DFT results

- Cu3Au-type AuAg₃: HSE06 hybrid DFT (remark: without LO-TO splitting) highest optical phonon frequency at Γ 155 cm^-1
- Li2MgSnSe4 in I-4: SevenNet-l3i5 (machine-learned potential) (remark: without LO-TO splitting) highest optical phonon frequency at Γ 320 cm^-1
- Mg3ZnO4 in Pm-3m, -4.5% uniaxial strain along [111]: HSE06 hybrid DFT calculated VBM–CBM gap 4.31 eV
- SrAg₂Te₂ in I4/mmm, tetragonal: PET-OMAD-S+D3(BJ) (machine-learned potential) ΔEf -0.66 eV per atom
- Lu₂S₂Te in Immm, orthorhombic: PBEsol+D3(BJ) (remark: doubtful: it includes the strain energy of another functional's geometry) ΔEf -1.83 eV per atom
- rhombohedral aluminum carbide: optB88-vdW average volume per atom 11.6 Å3/atom; vs experimental value: volume 11.42 Å³/atom (diffraction)
- ordered Mg₀.₂₅Cd₀.₇₅Se₀.₂₅Te₀.₇₅ in Amm2, orthorhombic: DFT (PBEsol) (remark: doubtful: two programs disagree under PBEsol) direction-averaged optical dielectric constant 8.886, static refractive index n(0) averaged over directions 2.981
- LaHg₃Al in I4mm, tetragonal, at the lattice parameters of LaZn₃Al: r2SCAN+SOC electronic density of states near the Fermi level (within about 0.2 eV) 0.357 states/eV per atom
- NaAlO₂ (sodium aluminate) in I4̄2d, tetragonal, at the lattice parameters of NaGaO₂: HISS calculated VBM–CBM gap 6.50 eV
- NaMg4PAs2 in P4/mmm: optPBE-vdW ΔEf -0.62 eV per atom
- Pb₄HgSe₂Te₃ in R3m, rhombohedral: r2SCAN+rVV10 orientationally averaged effective hole mass (harmonic average) 0.529 mₑ
- n = 2 Ruddlesden–Popper Sr₃Ti₂O₇: HSE06 hybrid DFT cell parameter a 3.896 Å, lattice parameter c 20.32 Å, mass density 5.068 g/cm^3, average nearest-neighbor distance 2.106 Å; vs experimental value: a = 3.902, c = 20.371 Å (powder, X-ray diffraction)
- Ti2W3 in R-3m, +1% biaxial strain in the (0001) plane: MACE-MPA-0 (machine-learned potential) E_strained − E_unstrained 3.102 meV atom⁻¹, average in-plane stress (tensile positive) 3.082 GPa
- AlSb (aluminum antimonide) in P6₃/mmc, hexagonal, +2% (0001) biaxial strain: DFT-LDA lowest optical-branch frequency at the BZ center (negative for an imaginary mode) 107.6 cm^-1
- Ti2PtSi2 in C2/m: DFT-LDA electronic density of states near the Fermi level (within about 0.4 eV) 0.688 states/eV per atom
- wurtzite-derived zinc silicon nitride: r2SCAN meta-GGA cell parameter a 5.235 Å, lattice parameter b 6.253 Å, lattice parameter c 5.022 Å, mass density 4.908 g/cm^3, average nearest-neighbor distance 1.812 Å, shortest N–neighbor distance in the first coordination shell 1.735 Å; vs experimental value: a = 5.246, b = 6.28, c = 5.022 Å (powder XRD, on the paper's own axes)
- TiPtS₂Te₂ in P3m1, trigonal: r2SCAN+rVV10 magnetic moment 0.04 Bohr magnetons per atom
- CdAlSbSe in R3m, rhombohedral: PBEsol+D3(BJ) calculated direct gap Eg,dir 0.485 eV
- Al₃As₃Si₃SeS₂ in P31m, trigonal: PBEsol+D3(BJ) orientationally averaged effective hole mass (harmonic average) 0.307 mₑ, G_VRH 24.95 GPa, isotropic Young's modulus in the Voigt–Reuss–Hill (VRH) scheme 62.40 GPa, maximum phonon frequency at Γ (simulation cell) 507.3 cm^-1, isotropic Poisson ratio (VRH) 0.250
- CsK2PO4 in I-42m, at 5 GPa: DD-RSH-CAM calculated direct gap Eg,dir 8.778 eV
- B₃GaP₄ in P3m1, trigonal: DFT-LDA electronic density of states near the Fermi level (within about 0.2 eV) 0.107 states/eV per atom
- KNaHgTe₂ in I4̄m2, tetragonal: HSE06 hybrid DFT average volume per atom 33.9 Å3/atom
- AlSiCN in P3m1, trigonal, -2.4% (0001) biaxial strain: HSE06 hybrid DFT calculated direct gap Eg,dir 5.556 eV
- Sr₂Ta₂O₇ (strontium pyrotantalate) in Cmcm, orthorhombic, at 5 GPa: AM05 calculated direct gap Eg,dir 2.917 eV; vs experimental value: Sr2Ta2O7 (Cmcm) at ambient pressure: band gap 4.5 eV